Simulation summary

CsTlAgBr3 [P21/m] by r²SCAN+rVV10 → volume 37.5 Å³ per atom
Mn4Pt15Al [P4/mmm] by r2SCAN → volume 14.9 Å³ per atom
LaAgGa6 [P4/mmm] by r2SCAN → volume 19.8 Å³ per atom
NaZnScCl6 [P-31c] by r²SCAN+rVV10 → volume 23.2 Å³ per atom
Mg4IrAg3 [P4/mmm] by r2SCAN → volume 17.1 Å³ per atom
Cs3MoBr6 [P21/c] by r²SCAN+U+rVV10 → volume 39.7 Å³ per atom
YRu4P2 [P42/mnm] by r2SCAN → volume 14.9 Å³ per atom
MgV4O8 [C2] by r²SCAN+U → volume 11.2 Å³ per atom
CaCdSnF6 [P312] by r2SCAN → volume 16.3 Å³ per atom
Nb4Ir3Pt [P2/m] by r2SCAN → volume 15.9 Å³ per atom
HgC12N6H8Br2 [P-1] by r²SCAN+rVV10 → volume 12.2 Å³ per atom [experiment: volume 12.92 Å³/atom (298 K, diffraction)]
AgPuO3 [Pnma] by r²SCAN+U → volume 14.0 Å³ per atom